DFT results

Zr₂Al₄C₅ (R3̄m, #166), neutral Al-on-Zr antisite, 44-atom cell, from the pure elements; GGA-PBE (remark: doubtful: it includes the strain energy of another functional's geometry); formation energy 3.44 eV
Ga₅As₃Sb₂ (C2, #5), (100) face, 4.7 Å film; GGA-PBE; average nearest-neighbour interatomic distance 2.586 Å; separation of the film's two opposite outermost atomic planes 4.149 Å; minimum nearest-neighbour distance 2.501 Å
beta-quartz GeO₂ (P6₂22, #180); revPBE (remark: doubtful: it includes the strain energy of another functional's geometry); formation energy from the elements -1.19 eV per atom; vs experimental value: GeO2 (quartz type, P3121): formation enthalpy -131.7 kcal/mol
brucite MgH₂O₂, 2D sheet, 3 layers; PBE+D3; ionization potential (IP) 4.53 eV
ScGaO₃ (C2/m, #12), (001) face, 11.7 Å film; LDA; ionization potential (IP) 6.95 eV
KO₃Br (R3m, #160), (112̄0) face, 14.8 Å film; PBE+D4; ionization potential (IP) 6.40 eV
MoWS₂Se₂ (Cm, #8), 2D sheet, 1 layer; HSE06@PBE; theoretical band gap Eg 2.07 eV; vs experimental value: MoWS2Se2 (alloy, P63/mmc): optical gap 1.74 eV (nanostructure, UV-Vis absorbance)
Ti₃WC₄ (R3̄m, #166), Mg incorporated on the Ti sublattice (site 2 of 2), 1 in 12; GGA-PBE; cell parameter a 3.074 Å; lattice parameter c 30.25 Å; average bond length at the dopant site (6 nearest neighbors) 2.240 Å; relative change in volume per atom 0.721 %
YGa2Sc9N12 (C2/m); MACE-MPA-0+D3(BJ) (machine-learned potential); formation energy from the elements -1.73 eV per atom
ThPb (R-3m); GGA-PBEsol; theoretical band gap Eg 0.00 eV
BP, (110) thin film, about 11 Å thick; GGA-PBE; theoretical band gap Eg 0.25 eV
Zn2SnO4 (Pbam), (010) surface, 14.6 Å film; MS2; ionization potential (IP) 6.26 eV; vs experimental value: Zn2SnO4 (Fd-3m): ionisation energy 7.94 eV